DFT results

Ba₂PdO₃ (No. 71) by rev-vdW-DF2 → E_f -2.16 eV atom⁻¹
Cu₂GeTeS₂ (No. 44) by r²SCAN+rVV10 → E_f -0.30 eV atom⁻¹
BaSc2Bi2O (P4/mmm) by r²SCAN+rVV10 → E_f -1.78 eV atom⁻¹
CsAuF₄ (No. 71) by PBE0 → E_f -1.84 eV atom⁻¹
Tb₂SeS₂ (No. 62) by r2SCAN → E_f -2.35 eV atom⁻¹
ScTiAs (I4/mmm) by r2SCAN → E_f -1.11 eV atom⁻¹
Ta₃NbC₄ (No. 65) by r2SCAN → E_f -0.66 eV atom⁻¹
Ba₂Ge₃O₈ (No. 12) by r2SCAN → E_f -2.24 eV atom⁻¹
Cd₄TeSeS₂ (No. 121) by HSE06 → E_f -0.70 eV atom⁻¹
K₃V₃O₈ (No. 164) by r2SCAN → E_f -2.57 eV atom⁻¹
BaZn(BO₃)F (No. 174) by r²SCAN+rVV10 → E_f -2.85 eV atom⁻¹
Sc₄AgZn₃ (No. 166) by r2SCAN → E_f -0.37 eV atom⁻¹
Ca₂PrRh (No. 62) by r2SCAN → E_f -0.34 eV atom⁻¹
Ca₂TiRuO₆ (No. 14) by r2SCAN → E_f -2.76 eV atom⁻¹
KCdSb (No. 129) by r2SCAN → E_f -0.53 eV atom⁻¹
Ag₁₁V₆O₂₆ (No. 2) by r²SCAN+U → E_f -1.23 eV atom⁻¹
Rb₃Li₂Sn₉ (No. 71) by r2SCAN → E_f -0.23 eV atom⁻¹
Pr₂Ga₂I (No. 194) by rev-vdW-DF2 → E_f -0.92 eV atom⁻¹
NaSb (No. 14) by HSE06 → E_f -0.40 eV atom⁻¹; vs experiment: formation enthalpy = -66.2 kJ/mol (at 298 K)
Mn₃Co₂RuAs₃ (No. 38) by r2SCAN → E_f -0.31 eV atom⁻¹
RbK₂GdV₂O₈ (No. 164) by r²SCAN+U → E_f -2.72 eV atom⁻¹
CeCdIn (No. 164) by r2SCAN → E_f -0.51 eV atom⁻¹
CdZn4Se4S (I-4) by HSE06 → E_f -0.86 eV atom⁻¹
Sr3GeBr2 (Immm) by HSE06 → E_f -1.46 eV atom⁻¹